* MoVTi2N2 in Imm2, +2% [010] uniaxial strain: DFT (r2SCAN) longest distance from Ti to its first shell of neighbours 2.169 Å, mean transverse strain -0.565 %
* GaIn2P3 in I-4m2: DFT (PBE) calculated band gap 0.64 eV
* NiAs-type rhodium monotelluride: DFT (PBEsol) volume 19.5 Å³ per atom; vs measured: volume = 19.51 Å³/atom (diffraction)
* ordered In0.25Al0.75N in Pm: DFT (PBE) hole mass (harmonic mean over directions) 0.689 m_e
* Mg6SeTe5 in Cmmm, +1.6% biaxial strain in the (001) plane: DFT (r2SCAN) energy relative to the unstrained cell 3.929 meV/atom, mean in-plane stress, positive in tension 1.488 GPa
* ordered In0.75Ga0.25As0.25Sb0.75 in Cm, +0.75% [100] uniaxial strain: DFT (PBEsol) lattice constant a 14.85 Å, lattice constant b 4.459 Å, lattice constant c 7.734 Å, density 5.629 g/cm³, mean distance to the nearest neighbour 2.653 Å, shortest distance from In to its first shell of neighbours 2.654 Å
* zinc-blende gallium bismuthide in F-43m: PET-MAD-S 1.6 (machine-learned potential) formation energy -0.03 eV per atom
* ZrTiO4 in Cmmm, +1.5% uniaxial strain along [001], other dimensions held: PET-MAD-S 1.6+D3(BJ) (machine-learned potential) energy relative to the unstrained cell 3.628 meV/atom, uniaxial stress, positive in tension 6.717 GPa